* Ba2Cu4Sn3Bi (P-4m2): PET-OMat-S (machine-learned potential) volume 25 Å³ per atom
* monoclinic K2Ag3Br5 (C2/m, No. 12): DFT-PBEsol volume 28 Å³ per atom
* In4GaAlSb6 (Cm): DFT-r2SCAN volume 33 Å³ per atom
* orthorhombic ordered Ta0.5Nb0.5RuCu2 (Pmm2, No. 25), -2% [001] uniaxial strain: DFT-PBEsol volume 13 Å³ per atom
* rhombohedral TcAgF6 (R-3, No. 148): DFT-r2SCAN (remark: doubtful: two programs disagree under PBEsol) volume 14 Å³ per atom
* rhombohedral LiLuTe2 (R-3m, No. 166): DFT-HSE06 volume 28 Å³ per atom
* triclinic C8H20Cu2I2N4S4 (P-1, No. 2): rVV10 volume 12 Å³ per atom; vs measured: volume = 12.75 Å³/atom (296 K, diffraction)
* tetragonal RbSnTe2 (I4/mcm, No. 140): PET-OMat-S (machine-learned potential) volume 39 Å³ per atom